PBE0 run on zincblende CuCl, initial structure: zinc blende finished: calculated smallest valence-to-conduction band gap at the same k-point = 2.456 eV [measured: band gap = 3.4 eV (direct)]
rev-vdW-DF2 run on PbMn2GeO6 (space group P4mm, No. 99) finished: maximum site-projected spin moment = 2.609 μ_B
PET-MAD-S 1.6 (machine-learned potential) run on rutile WO2 (space group P4_2/mnm, No. 136) finished: cell volume per atom = 11.0 Å3/atom [measured: WO2 (P21/c): volume = 11.09 Å³/atom (diffraction)]
HSEsol run on Pb2SnTiO6 (space group P4mm), +2% biaxial strain in the (001) plane, other dimensions held finished: calculated smallest valence-to-conduction band gap at the same k-point = 3.297 eV
SCAN run on MgZnAl4O8 (space group F-43m, No. 216) finished: calculated E_g = 5.16 eV
MACE-MPA-0 (machine-learned potential) run on HfNb3O8 (space group Immm, No. 71) finished: bulk elastic modulus = 224 GPa
PBE0@PBE run on ZrS2, atomically thin sheet, isotropic in-plane strain of -1% finished: calculated E_g = 2.61 eV
PBE+D3(BJ) run on ordered SrGa1.5Al2.5 (space group P2, No. 3), -2.4% strain applied along the [001] axis finished: mean density of states in a window of roughly ±0.2 eV centred on E_F = 0.224 states/eV per atom
PW91 run on LiGaO2 (space group P4/mmm, No. 123), -1.6% strain applied along the [001] axis finished: effective mass of electrons = 0.22 m_0
DFT (LDA) run on beta-MnO2 (space group P4_2/mnm, No. 136), biaxially strained by -0.5% in the (001) plane finished: calculated E_g = 0.00 eV [measured: unstrained MnO2 (β, P42/mnm): band gap = 0.26 eV]
DFT-r2SCAN run on ZrO2 (space group P4_2/nmc, No. 137), under 6 GPa pressure finished: static k value = 39.5 [measured: ZrO2 (tetragonal, P42/nmc) at ambient pressure: static permittivity = 26 (ceramic, 298 K, at 100 kHz)]
BLYP run on PbCd2F6 (space group I4/mmm, No. 139), biaxially strained by +3% in the (001) plane finished: calculated smallest valence-to-conduction band gap at the same k-point = 3.095 eV
SevenNet-l3i5 (machine-learned potential) run on MnP-type FeAs, biaxially strained by -1.5% in the (100) plane finished: E_strained − E_unstrained = 1.976 meV per atom, mean biaxial stress (tension positive) = -1.689 GPa
DFT-PBEsol run on ordered AgCl0.6I0.4 (space group Immm, No. 71), biaxially strained by +3% in the (001) plane finished: cell volume per atom = 23.3 Å3/atom
HSE06@PBE run on RbAlO2 (space group Fd-3m, No. 227), biaxially strained by -1.6% in the (111) plane finished: calculated smallest valence-to-conduction band gap at the same k-point = 5.114 eV
SevenNet-l3i5 (machine-learned potential) run on ordered InP0.25As0.75 (space group Cmmm, No. 65) finished: G_Hill = 24.95 GPa, Young's modulus E in the Hill approximation = 65.87 GPa
DFT-PBEsol run on InAl2Bi3 (space group P3m1, No. 156) (remark: without LO-TO splitting) finished: maximum zone-center phonon frequency (no LO-TO splitting) = 284 cm⁻¹
PET-MAD-S 1.6 (machine-learned potential) run on GaBSb2 (space group P3m1, No. 156) finished: lowest optical phonon frequency at Γ (imaginary shown as negative) = 62.38 cm⁻¹
DFT-PBE run on ordered Mg0.5Zn0.5Se (space group P-4m2, No. 115) finished: a-axis lattice constant = 4.141 Å, c-axis lattice parameter = 5.887 Å, mass density = 4.074 g/cm3, mean nearest-neighbour distance = 2.521 Å, d_min(Se–first shell) = 2.501 Å, maximum first-shell bond length around selenium = 2.580 Å
DFT (LDA) run on WN (space group P6_3mc, No. 186) finished: mean density of states in a window of roughly ±0.4 eV centred on E_F = 0.382 states/eV per atom
PBE0@PBE run on ZrOTe (space group F-43m, No. 216) finished: calculated E_g = 2.54 eV
DFT-r2SCAN run on CaPbTi2O6 (space group P4/mmm, No. 123) finished: calculated smallest valence-to-conduction band gap at the same k-point = 2.485 eV
r2SCAN+D4 run on Sb3InS3Se3 (space group R3m, No. 160) (remark: doubtful: it includes the strain energy of another functional's geometry) finished: formation energy per atom = -0.38 eV atom⁻¹
DFT-PBE run on ordered Sc0.5Al0.5N (space group P3m1, No. 156) (remark: without LO-TO splitting) finished: maximum zone-center phonon frequency (no LO-TO splitting) = 656 cm⁻¹
DFT-PBEsol run on SnAsF (space group F-43m, No. 216), under 6 GPa pressure finished: cell volume per atom = 18.0 Å3/atom
DFT-PBEsol run on BaMn2SnO6 (space group P4/mmm), at 3 GPa finished: volume change = -1.621 %
DFT-PBEsol run on In2Sb2Se3Te3 (space group Imm2, No. 44), -2% strain applied along the [001] axis finished: cell volume per atom = 27.3 Å3/atom
PBE+D3(BJ) run on PbGeAs2 (space group R3m, No. 160) finished: cell volume per atom = 30.0 Å3/atom
DFT-PBEsol run on Zr3Al3C5 (space group P6_3/mmc, No. 194) finished: cell volume per atom = 12.0 Å3/atom
DFT-PBEsol run on Nb6WC2N5 (space group P3m1, No. 156), biaxially strained by +1% in the (0001) plane finished: a-axis lattice constant = 2.976 Å, c-axis lattice parameter = 19.88 Å, mass density = 9.099 g/cm3, mean nearest-neighbour distance = 2.206 Å, d_min(Nb–first shell) = 2.199 Å, maximum first-shell bond length around niobium = 2.307 Å
DFT-PBEsol run on LiBiO3 (space group R-3, No. 148) finished: bulk elastic modulus = 64 GPa
DFT-PBE run on R8 Ge (space group R-3, No. 148), biaxially strained by -1.5% in the (11-20) plane finished: mean density of states in a window of roughly ±0.2 eV centred on E_F = 0.127 states/eV per atom